With PBE, we obtain for V2C (Pbcn) an enthalpy of formation of -0.49 eV atom⁻¹. Experiment gives V2C (β, hexagonal, P63/mmc) a formation enthalpy of -147.4 kJ/mol (298 K).

Calculations on spinel zinc chromite with optB88-vdW (remark: without LO-TO splitting) yield a highest phonon wavenumber at q = 0 (without LO–TO splitting) of 657 cm^-1. As measured, it has a highest zone-centre phonon of 688 cm⁻¹ (cubic spinel, single crystal, 300 K, Raman scattering).

With HSE06, we obtain for B2 TiRu an enthalpy of formation of -0.99 eV atom⁻¹. In the lab, it shows a formation enthalpy of -154 kJ/mol, or -0.7981 eV/atom (calorimetry).

Calculations on cubic SrF2 (Fm-3m) with BEEF-vdW yield an incompressibility of 58 GPa. As measured, SrF2 (Fm-3m) has a bulk modulus of 69.44 GPa (fluorite, 295 K, isothermal, ultrasonic pulse).

With MS2, we obtain for cubic Laves phase ScCo2 a Sc spin magnetic moment ms of 0.13 μ_B and a Co spin magnetic moment ms of 0.81 μ_B.

Calculations on BaV2O6·H2O (P2_12_12_1, No. 19) with B3LYP (remark: it relaxed far from the starting structure) yield a computed band gap of 5.06 eV.

Calculations on shandite-type Co3Sn2S2 with revPBE yield a longitudinal acoustic velocity (vL) of 4.84 km/s, a shear wave velocity of 2.75 km/s and a Debye temperature TD of 359 K.

Calculations on β-iron monoboride (Pnma, No. 62) with AM05 yield a Fe spin magnetic moment ms of 1.11 μ_B. When it is measured, the ordered moment is 1.1 μB (for Fe, 4 K, magnetisation).